Calculated properties

Q: What does MACE-MPA-0 (machine-learned potential) give for TaCr4CN4 in P3m1?
A: The cell volume per atom is 8.8 Å³/atom.

Task: estimate the DFT-LDA result for NbO8TaTi2 in Pnc2, #30 (remark: doubtful).
Answer: electronic density of states near the Fermi level (within about 0.4 eV) 0.560 states/eV per atom

Q: What does DFT (PBEsol) give for Cd2MgSeTe2 in P3m1, #156 (uniaxial [1-100] strain of -2.4%) (remark: doubtful)?
A: The minimum first-shell distance around Se is 2.633 Å.

Task: estimate the DFT (PBE) result for Co4NiPtRu2 in P2/m, #10 (ε_biax = +3% in the (010) plane, all other strains zero) (remark: doubtful).
Answer: energy difference ΔE with respect to the unstrained lattice 28.99 meV per atom

Q: What does SevenNet-l3i5 (machine-learned potential) give for C3Sn2Zn2 in R3m, #160?
A: The cell volume per atom is 14.6 Å³/atom.

Task: estimate the WC result for ordered Sn0.5Ge0.5O2 in P2/c, #13 (ε_biax = +2% in the (001) plane, all other strains zero).
Answer: calculated lowest direct bandgap 0.620 eV

Q: What does HSE06@PBE give for ordered In0.75Ga0.25H3 in R-3m, #166?
A: The calculated E_gap is 1.21 eV.

Q: What does PW91 give for B3Ru2 in P6_3/mmc, #194 (ε_biax = +2% in the (10-10) plane, all other strains zero)?
A: The calculated E_gap is 0.00 eV.

Task: estimate the DFT-LDA result for Hg4S5Sn2Te in P3m1, #156 (P = 0.5 GPa).
Answer: electronic density of states near the Fermi level (within about 0.4 eV) 0.232 states/eV per atom

Q: What does DFT (PBEsol) give for ordered AgCl0.8Br0.2 in C2/m, #12?
A: The lattice parameter along the a axis is 12.86 Å, the lattice parameter b is 3.893 Å, the c is 9.499 Å, the calculated density is 6.103 g/cm^3, the nearest-neighbor distance averaged over all atoms is 2.699 Å and the conventional unit cell angle β is 119.4 deg.

Q: What does r2SCAN meta-GGA give for Cd2ZnTe3 in Imm2 (+0.75% uniaxial strain along [001])?
A: The energy difference ΔE with respect to the unstrained lattice is 0.173 meV per atom and the σ_uniaxial (tensile > 0) is 0.227 GPa.

Q: What does DFT (PBE) give for GaN4Sb3 in P-43m, #215?
A: The electronic density of states near the Fermi level (within about 0.2 eV) is 0.433 states/eV per atom.

Q: What does DFT-LDA give for cubic strontium hafnate in Pm-3m, #221 (P = 9 GPa)?
A: The cell volume per atom is 12.8 Å³/atom.

Q: What does rev-vdW-DF2 give for GeSnBr2I2 in R3m (+1.2% uniaxial strain along [1-100])?
A: The electron effective mass m* is 0.36 mₑ.

Task: estimate the DFT (PBE) result for a free-standing 2D crystal of tin disulfide (SnS2).
Answer: calculated E_gap 1.59 eV

Q: What does PBE+U give for Cr2Mg2O9Zr2 in P-3c1, #165?
A: The heat of formation is -3.13 eV atom⁻¹.

Task: estimate the DFT (PBEsol) result for germanium-I.
Answer: cell volume per atom 23.0 Å³/atom
Experiment gives it a volume of 22.63 Å³/atom (diffraction).

Task: estimate the LDA+U result for BaNb2O6Pb in P4/mmm, #123 (at the lattice parameters of BaPbTi2O6) (remark: doubtful).
Answer: electronic density of states near the Fermi level (within about 0.2 eV) 0.258 states/eV per atom

Task: estimate the DFT (PBEsol) result for Bi2RuAlO6 in Fm-3m.
Answer: calculated E_gap 0.00 eV

Q: What does HSE06 hybrid DFT give for thorium germanate (ThGeO4) in I4_1/amd, #141 (uniaxial [100] strain of -3%)?
A: The calculated E_gap is 5.65 eV.

Q: What does rev-vdW-DF2 give for D019 GaTi3 in P6_3/mmc, #194 (uniaxial [11-20] strain of +0.75%)?
A: The calculated E_gap is 0.00 eV.

Q: What does PET-MAD-S 1.6 (machine-learned potential) give for TaNbCN in P3m1 (-2.4% biaxial strain in the (10-10) plane)?
A: The cell volume per atom is 13.4 Å³/atom.

Task: estimate the DFT (PBE) result for Hg4Se4SnTe in R3m, #160 (remark: doubtful).
Answer: c 51.23 Å

Task: estimate the MACE-MPA-0 (machine-learned potential) result for Hf3Zr2O10 in I4/mmm (+1.5% biaxial strain in the (001) plane).
Answer: cell volume per atom 11.4 Å³/atom